crystal & symmetry & system & theory & remark & result & expt. \\
\hline
Mg2ZnCdPt2O8 & Imm2 & - & DFT (PBEsol) & doubtful & static dielectric constant ε0 10.3 & - \\
AgHg2ScSe4 & I-42m & - & SOGGA & without LO-TO splitting & highest Γ-point phonon frequency 266 1/cm & - \\
Pd & - & - & PBEsol+DMFT & - & largest persistent d-electron local moment in the paramagnet 0.132 Bohr magnetons; largest equal-time local magnetic moment of any d shell 0.735 Bohr magnetons; quasiparticle mass enhancement factor m*/mb 1.288 & - \\
ZrZnSn2 & P4/mmm & - & HSE06 hybrid DFT & - & average DOS within approximately ±0.2 eV of the Fermi level 0.459 states/eV per atom; average band velocity magnitude at EF 7.550 10⁵ m/s; GH 18.09 GPa; VRH-averaged elastic modulus E 50.71 GPa; C11 93.33 GPa; C12 88.16 GPa & - \\
YNi2Zn3 & P6/mmm & - & SevenNet-l3i5 (machine-learned potential) & - & bulk modulus K 124 GPa & - \\
Ba2Zn2GePb & Amm2 & - & r2SCAN meta-GGA & - & average DOS within approximately ±0.4 eV of the Fermi level 0.317 states/eV per atom; highest zone-center phonon frequency of the computed cell 181.9 1/cm & - \\
MgScTa & P3m1 & - & r2SCAN meta-GGA & - & computed energy gap 0.00 eV & - \\
Pb4GeCSn2 & R3m & - & DFT (PBEsol) & - & atomic volume 31.6 Å3/atom & - \\
ZnHfO3 & R-3 & - & r2SCAN meta-GGA & doubtful: two programs disagree under PBEsol & cell parameter along the c axis 14.04 Å & - \\
Ta3VW2C3 & P3m1 & - & r2SCAN+rVV10 & - & computed energy gap 0.00 eV & - \\
NiAs-type MgTe & P63/mmc & +3% biaxial strain in the (11-20) plane & MACE-MPA-0 (machine-learned potential) & - & atomic volume 27.6 Å3/atom & unstrained MgTe (P63mc): volume 33.00 Å³/atom (diffraction) \\
BaAgSO & Pmmm & - & r2SCAN meta-GGA & - & computed energy gap 0.00 eV & - \\
Mg2ZnCu3 & R-3m & - & r2SCAN meta-GGA & - & ρ0 × λ (∥ c) 7.518 10⁻¹⁶ Ω m² & - \\
HfTiNb8 & Cmmm & (010)-plane biaxial strain: +1.5% & r2SCAN meta-GGA & without LO-TO splitting & highest Γ-point phonon frequency 222 1/cm & - \\
Nb3CoIr2Al6 & Cmmm & - & DFT (PBEsol) & - & transverse sound velocity vt of the polycrystalline aggregate 3.332 km/s; θD from elastic constants 452.9 K & - \\
BaSb2O6 & P4/mmm & (001)-plane biaxial strain: +2% & vdW-DF-C09 & - & average DOS within approximately ±0.2 eV of the Fermi level 0.339 states/eV per atom; strain-induced change in total energy 9.331 meV atom⁻¹; average in-plane stress (σxx + σyy)/2 (tensile > 0) 4.739 GPa & - \\
Ba6ZrSe5S3 & Fmm2 & - & PET-OMAD-S+D3(BJ) (machine-learned potential) & - & bulk modulus K 44 GPa & - \\
LaLuS3 & Cmcm & - & r2SCAN meta-GGA & without LO-TO splitting & highest Γ-point phonon frequency 352 1/cm & - \\
La2NiZn & Amm2 & pressure: 6 GPa & OFR2 & - & atomic volume 21.8 Å3/atom & - \\
VWRhPt & Pmmm & - & PET-OMat-S (machine-learned potential) & - & bulk modulus K 260 GPa & - \\
SbTe2 & C2/m & - & DFT-LDA & - & average DOS within approximately ±0.2 eV of the Fermi level 0.424 states/eV per atom & - \\
Ag2SnGeTe4 & Fmm2 & - & HSE06 hybrid DFT & doubtful & computed energy gap 0.31 eV & - \\
cubic WO3 & - & shear strain of +6.75% between the [001] and [110] directions & HSE06 hybrid DFT & - & computed smallest valence-to-conduction band gap at the same k-point 2.617 eV; strain-induced change in total energy 15.12 meV atom⁻¹; shear stress component 5.321 GPa & unstrained WO3 (P21/c): smallest direct gap 3.5 eV (direct optical gap, photoelectrochemical) \\
SnSi4C5 & Imm2 & - & DFT (PBEsol) & - & atomic volume 11.3 Å3/atom & - \\